DFT results

Crystal	Symmetry	System	Theory	Remark	Result	experimental value
sodium chloride	P6$_3$/mmc, No. 194	initialized in the wurtzite phase	PBE+D2	-	average electronic part of the relative permittivity 2.176; direction-averaged n(0) 1.475; Δn (n$_e$ − n$_o$) 0.034	NaCl (Fm-3m): refractive index = 1.54 (approximate); NaCl (cubic, Fm-3m): electronic permittivity = 2.25
ZrHf$_2$S$_6$	P$\bar{3}$m1, No. 164	-	PET-OMAD-S+D3(BJ) (machine-learned potential)	-	volume 20.3 Å^3/atom	-
cesium dihydrogen phosphate	P2$_1$/m, No. 11	under biaxial strain of +1.5% in the (001) plane	PET-MAD-S 1.6 (machine-learned potential)	-	energy difference ΔE with respect to the unstrained lattice 1.165 meV atom⁻¹; avg. in-plane stress (+ = tension) 0.825 GPa	-
Zn$_2$Mg$_3$O$_5$	R$\bar{3}$m, No. 166	-	GGA-PBEsol	-	volume 9.5 Å^3/atom	-
Cs$_3$KBrICl$_2$	P4/mmm, No. 123	+3% [001]/[100] shear strain	DFT-LDA	-	orientationally averaged effective hole mass (harmonic average) 0.888 mₑ; energy difference ΔE with respect to the unstrained lattice 0.459 meV atom⁻¹; shearing stress 0.116 GPa	-
wurtzite SiGe	P6$_3$mc, No. 186	initialized in the wurtzite phase	GGA-PBE	-	computed energy gap 0.37 eV	Si0.5Ge0.5 (alloy, amorphous): optical gap = 1.45 eV (film, hydrogenated a-Si,Ge:H, about 50 at.% Ge, glow discharge, Tauc plot)
copper germanide	Pm$\bar{3}$m, No. 221	-	r2SCAN meta-GGA	-	electronic DOS in a window of about ±0.2 eV centered on the Fermi energy 0.295 states/eV per atom; ⟨v$_F$⟩ 10.36 10⁵ m/s	-
In$_3$Ag$_3$Ni$_4$	P2/m, No. 10	under biaxial strain of +2.25% in the (100) plane	MACE-MPA-0 (machine-learned potential)	-	volume 18.0 Å^3/atom	-
BiSb3S6	-	sheet, +2% uniaxial strain in its plane, at right angles to a shortest lattice vector	PBE0@PBE	-	computed energy gap 2.98 eV	-
dicesium trisulfide	Cmc2$_1$, No. 36	-	r2SCAN meta-GGA	-	volumetric mass density 3.421 g/cm³; mean nearest-neighbour distance 2.631 Å; a 7.723 Å; lattice parameter b 11.13 Å; unit cell dimension c 8.171 Å; average distance from the Cs site to the atoms in its nearest-neighbour shell 3.662 Å	density = 3.47 g/cm³, a = 7.712, b = 10.939, c = 8.111 Å (diffraction, on the paper's own axes)
GaIn$_2$N$_3$	P$\bar{3}$m1, No. 164	-	DFT-LDA	-	volume 11.2 Å^3/atom	-
In3GaTe2Se2	P3m1	-	rev-vdW-DF2	-	heat of formation -0.35 eV/atom	-
zirconium germanate	Cmmm, No. 65	-	GGA-PBEsol	-	minimum optical phonon frequency ω$_{min}$ at the Γ point (imaginary modes negative) 122.7 cm⁻¹	-
KLaZrO4	P4/nmm	on the lattice of KLaTiO4	GGA-PBEsol	-	minimum optical phonon frequency ω$_{min}$ at the Γ point (imaginary modes negative) 58.57 cm⁻¹	-
InScN$_2$	P$\bar{6}$m2, No. 187	+2.4% [0001] uniaxial strain	GGA-PBEsol	-	energy difference ΔE with respect to the unstrained lattice 4.291 meV atom⁻¹; uniaxial tensile stress (negative in compression) 4.119 GPa	-
Al$_3$GaAsSb$_3$	Cm, No. 8	under biaxial strain of -1% in the (100) plane	GGA-PBEsol	-	electron band mass 0.07 mₑ	-
Sn$_2$Cd$_2$S$_3$Te	Pmmm, No. 47	at 4 gigapascals	WC	-	electronic DOS in a window of about ±0.2 eV centered on the Fermi energy 0.193 states/eV per atom	-
Ni$_2$PdFe$_2$Mn	Cm, No. 8	under biaxial strain of +2.4% in the (001) plane	GGA-PBEsol	-	magnetic moment 1.71 μB/atom	-
sodium iron trifluoride	Cmcm, No. 63	AFM stacking of FM (110) layers	PW91	doubtful: it includes the strain energy of another functional's geometry	energy difference E − E(FM start) 24.95 meV per Fe atom	-
Zn$_4$CdYSm$_2$	R$\bar{3}$m, No. 166	-2% [0001] uniaxial strain	PET-OMat-S (machine-learned potential)	-	volume 22.2 Å^3/atom	-
Al$_3$NPAs	P3m1, No. 156	-	PET-MAD-S 1.6 (machine-learned potential)	-	bulk modulus 95 GPa	-
NaCuClI	P4/mmm	-	revPBE	-	electronic DOS in a window of about ±0.2 eV centered on the Fermi energy 0.070 states/eV per atom	-
PtHfSe$_2$Te$_2$	P3m1, No. 156	-	rVV10	-	volume 26.8 Å^3/atom	-
Cr$_2$SrF$_8$	C2/m, No. 12	-	PBE+U	-	heat of formation -3.14 eV/atom	-